HSE06@PBE predicts that pyrite platinum diphosphide has a calculated minimum direct band gap of 2.129 eV.
HSE06@PBE predicts that a sheet of AlOCl (Pmmn) (1 layer) has a calculated minimum direct band gap of 7.678 eV.
rev-vdW-DF2 predicts that an atomically thin sheet of ordered Sb<sub>2</sub>Se<sub>1.5</sub>Te<sub>1.5</sub> (P2/m) (1-layer slab) has a calculated minimum direct band gap of 0.613 eV.
MS2 gives the (010) surface plane of ordered AlP<sub>0.75</sub>As<sub>0.25</sub> (Cm) (film 9.8 angstroms in thickness) a calculated minimum direct band gap of 1.447 eV.
HSE06@PBE predicts that a sheet of InGaSSe (R3m) (4 layers) has a calculated minimum direct band gap of 1.086 eV.
GGA-PBE predicts that the (010) surface plane of ordered In<sub>0.5</sub>Ga<sub>0.5</sub>N (Pmc2<sub>1</sub>) (film 5.8 angstroms in thickness) has a calculated minimum direct band gap of 1.124 eV. Experimentally, In0.5Ga0.5N (alloy, wurtzite, P63mc) has a band gap of 1.75 eV (film, 295 K, optical absorption).
HSE06+D3(BJ) predicts that ordered Ga<sub>0.75</sub>Al<sub>0.25</sub>As (P3m1) has a calculated minimum direct band gap of 1.461 eV. Experiment gives Ga0.75Al0.25As (alloy, F-43m) a band gap of 1.81 eV (film, 300 K, direct, reflectivity).
r²SCAN+D4 gives a sheet of InGaSe2 (R3m) (3 layers) a calculated minimum direct band gap of 1.169 eV.
HSEsol gives the (10-10) surface plane of aluminum nitride (AlN) (film 8.1 angstroms in thickness) a calculated minimum direct band gap of 3.764 eV. Measurements on bulk AlN (wurtzite, P63mc) find a band gap of 6.2 eV (300 K, direct).
LDA (VWN) gives an atomically thin sheet of boron nitride (BN) (P-6m2) (1-layer slab) a calculated minimum direct band gap of 4.576 eV. In the lab, BN (hexagonal layered, P63/mmc) shows a smallest direct gap of 6.36 eV (film, 300 K, photocurrent excitation spectroscopy).
HSE06@PBE gives a sheet of 6H-PbI2 (P3m1) (1 layer) a calculated minimum direct band gap of 3.589 eV. When PbI2 (R-3m) is measured, the band gap is 2.98 eV (film, 1 layer, scanning tunnelling spectroscopy).
HSE06@PBE predicts that the (100) surface plane of ordered Ga<sub>0.5</sub>Al<sub>0.5</sub>Sb (P-4m2) (film 19.6 angstroms in thickness) has a calculated minimum direct band gap of 1.304 eV.
HSEsol predicts that the (0001) surface plane of hexagonal sodium bismuthide (P6<sub>3</sub>/mmc) (film 19.2 angstroms in thickness) has a calculated minimum direct band gap of 0.412 eV. In experiments on Na3Bi (6-layer polytype, P63/mmc), the band gap is 0.07 eV (film, 4 layers, 4.5 K, scanning tunnelling spectroscopy).
GGA-PBEsol predicts that a (11-20) slab of ordered In0.25Ga0.25Al0.5P (P3m1, No. 156) (7.8 Å film) has a calculated minimum direct band gap of 1.785 eV.
DFT-LDA predicts that an atomically thin sheet of ordered W<sub>0.5</sub>Mo<sub>0.5</sub>Se<sub>2</sub> (Pmmn) (2-layer slab) has a calculated minimum direct band gap of 1.400 eV. Experimentally, bulk W0.5Mo0.5Se2 (alloy, P63/mmc) has a smallest direct gap of 1.6 eV (80 K, reflectance).
HSE06@PBE gives the (11-20) surface plane of Mg<sub>2</sub>PCl (P3m1) (film 5.9 angstroms in thickness) a calculated minimum direct band gap of 1.888 eV.
GGA-PBE predicts that the (110) surface of LiAgF2 (I-42d) (5.5 Å film) has a calculated minimum direct band gap of 2.381 eV.
DFT-LDA predicts that an atomically thin sheet of alpha-germanium selenide (2-layer slab) has a calculated minimum direct band gap of 0.692 eV. Experiment gives GeSe (Pnma) a smallest direct gap of 1.52 eV (nanostructure, 4 layers, diffuse reflectance).
HSE06@PBE gives Mo2Te3S (Cm) a calculated minimum direct band gap of 1.363 eV.
PBE0 gives the (110) surface plane of cesium lithium chromate (CsLiCrO<sub>4</sub>) (F-43m) (film 14.5 angstroms in thickness) (remark: doubtful) a calculated minimum direct band gap of 4.362 eV.
DFT-LDA predicts that ordered In<sub>0.5</sub>Ga<sub>0.5</sub>P (Pmn2<sub>1</sub>) has a calculated minimum direct band gap of 0.595 eV. In experiments on In0.5Ga0.5P (alloy, F-43m), the band gap is 1.9 eV (295 K).
PBE0@PBE gives the (11-20) surface plane of ordered Mg<sub>0.5</sub>Zn<sub>0.5</sub>O (R3m) (film 9.7 angstroms in thickness) a calculated minimum direct band gap of 4.492 eV. Experiment gives Mg0.5Zn0.5O (alloy, P63mc) a band gap of 4.5 eV (film).
rev-vdW-DF2 gives ZrPtS<sub>2</sub>Se<sub>2</sub> (Pm) a calculated minimum direct band gap of 0.604 eV.
GGA-PBE predicts that open-framework silicon (Si24) (Cmcm) has a calculated minimum direct band gap of 0.596 eV. Measurements on it find a smallest direct gap of 1.51 eV (single crystal, optical absorption).
AM05 gives thortveitite (scandium disilicate) (C2/m) a calculated minimum direct band gap of 4.645 eV.
GGA-PBEsol predicts that the (11-20) surface plane of BaCa<sub>2</sub>S<sub>3</sub> (P-3m1) (film 6.2 angstroms in thickness) has a calculated minimum direct band gap of 1.429 eV.
GGA-PBE predicts that the (11-20) surface plane of CdHgSSe (P3m1) (film 6.3 angstroms in thickness) has a calculated minimum direct band gap of 1.573 eV.
WC gives the (11-20) surface plane of HgZrS<sub>3</sub> (R-3c) (film 13.2 angstroms in thickness) a calculated minimum direct band gap of 0.941 eV.
GGA-PBE gives B6P (R-3m) a calculated minimum direct band gap of 2.507 eV.
HSE06@PBE predicts that GaSe (P-6m2) has a calculated minimum direct band gap of 1.522 eV. When it is measured, the smallest direct gap is 2.13 eV (10 K, quoted from Cingolani 1988).
HSE gives rock-salt lead telluride a calculated minimum direct band gap of 1.031 eV. When it is measured, the smallest direct gap is 0.32 eV (rocksalt, 300 K, direct).
GGA-PBEsol gives the (100) surface plane of InAl<sub>2</sub>P<sub>3</sub> (Imm2) (film 5.9 angstroms in thickness) a calculated minimum direct band gap of 0.743 eV.